Simulation summary

Calculations on ordered Mg0.5Cd0.5Se0.75Te0.25 in No. 156 with LDA yield a mean atomic volume of 28.4 Å³ per atom.
With PET-OMAD-S (machine-learned potential), we obtain for C40 VSi2 in No. 180 ((0001) biaxial strain, ε = +2%) a mean atomic volume of 12.8 Å³ per atom. Experiment gives unstrained VSi2 (P6422) a volume of 12.82 Å³/atom (diffraction).
Calculations on Fe6CoPt in P4/mmm with EAM (force field) yield a mean atomic volume of 11.5 Å³ per atom.
Calculations on IrSi in No. 198 with SevenNet-l3i5 (machine-learned potential) yield a mean atomic volume of 13.5 Å³ per atom. Experimentally, IrSi (Pnma) has a volume of 13.99 Å³/atom (diffraction).
With PET-OMat-S (machine-learned potential), we obtain for GeSiCSn in No. 6 ((010) biaxial strain, ε = -0.5%) a mean atomic volume of 18.8 Å³ per atom.
With PBE, we obtain for Rb4PtPdF12 in No. 166 a mean atomic volume of 18.9 Å³ per atom.
Calculations on Mn3Ni3Sn2 in No. 6 (under uniaxial strain of +1.2% in the [100] direction) with MACE-MPA-0 (machine-learned potential) yield a mean atomic volume of 14.3 Å³ per atom.
Calculations on CsGeI2Br in Pmm2 with PET-OMat-S (machine-learned potential) yield a mean atomic volume of 40.8 Å³ per atom.
With PBE, we obtain for niggliite (PtSn) a mean atomic volume of 20.9 Å³ per atom. Measurements on it find a volume of 19.91 Å³/atom (diffraction).
Calculations on CaAlGaSe4 in No. 82 with PBEsol yield a mean atomic volume of 25.5 Å³ per atom.
With PBE, we obtain for GeLaYO4 in No. 107 a mean atomic volume of 15.4 Å³ per atom.
Calculations on Sr3Co8Tl2Sn in No. 58 with PBE yield a mean atomic volume of 19.9 Å³ per atom.
Calculations on Fe2Ni in No. 139 with PBEsol yield a mean atomic volume of 10.9 Å³ per atom.
With PBE, we obtain for Sr2HfSnO6 in No. 83 (under uniaxial strain of +0.8% in the [100] direction) a mean atomic volume of 13.9 Å³ per atom.
With PET-OMAD-S (machine-learned potential), we obtain for Y3ScO6 in No. 146 ((10-10) biaxial strain, ε = +1%) a mean atomic volume of 13.7 Å³ per atom.
With CHGNet 0.3.0 (machine-learned potential), we obtain for ordered Sn0.125Si0.375Ge0.5 in No. 8 (Cm chemical order, 42% hetero-pairs) a mean atomic volume of 23.8 Å³ per atom.
Calculations on ordered AlP0.6As0.4 in No. 160 with PBE yield a mean atomic volume of 21.9 Å³ per atom.
With PBE, we obtain for Ni3Fe in No. 12 a mean atomic volume of 11.1 Å³ per atom. In the lab, Ni3Fe (Pm-3m) shows a volume of 11.14 Å³/atom (diffraction).
Calculations on Ti2PtNiSi2 in Pmn21 (-1.5% biaxial strain in the (010) plane) with PBEsol yield a mean atomic volume of 13.5 Å³ per atom.
With LDA, we obtain for SnGeSi in No. 12 ((001) biaxial strain, ε = +0.5%) a mean atomic volume of 24.4 Å³ per atom.
With r2SCAN, we obtain for Ba2NaRuO6 in No. 225 a mean atomic volume of 14.0 Å³ per atom.
Calculations on WSe3 in No. 113 with PBE+D3(BJ) yield a mean atomic volume of 33.4 Å³ per atom.
Calculations on ordered Ge1.5Si1.5N4 in No. 6 (under uniaxial strain of +1% in the [100] direction) with PET-OMat-S (machine-learned potential) yield a mean atomic volume of 11.7 Å³ per atom.
With PET-MAD-S 1.6 (machine-learned potential), we obtain for SrCaHf2O6 in I-42m (-3.6% biaxial strain in the (001) plane) a mean atomic volume of 12.6 Å³ per atom.
Calculations on CsCl-type AuLi in Pm-3m with r2SCAN yield a mean atomic volume of 15.1 Å³ per atom.
With r2SCAN+rVV10, we obtain for ZrSSe in No. 156 a mean atomic volume of 24.3 Å³ per atom.
With PBE, we obtain for ordered CuSe0.5Te0.5 in No. 187 (under uniaxial strain of +1.6% in the [0001] direction) a mean atomic volume of 19.1 Å³ per atom.
With r2SCAN, we obtain for Sn in No. 221 a mean atomic volume of 28.6 Å³ per atom. In the lab, Sn (I41/amd) shows a volume of 27.05 Å³/atom (diffraction).
Calculations on anatase HfO2 in I41/amd with PBEsol yield a mean atomic volume of 14.0 Å³ per atom. In experiments on HfO2 (P21/c), the volume is 11.53 Å³/atom (diffraction).
Calculations on NbW in No. 65 (under uniaxial strain of +1.5% in the [010] direction) with PBE yield a mean atomic volume of 17.0 Å³ per atom.
With LDA, we obtain for PbCdSe2 in No. 160 a mean atomic volume of 31.7 Å³ per atom.
Calculations on Ba2PbSnO6 in No. 225 with r2SCAN yield a mean atomic volume of 14.9 Å³ per atom.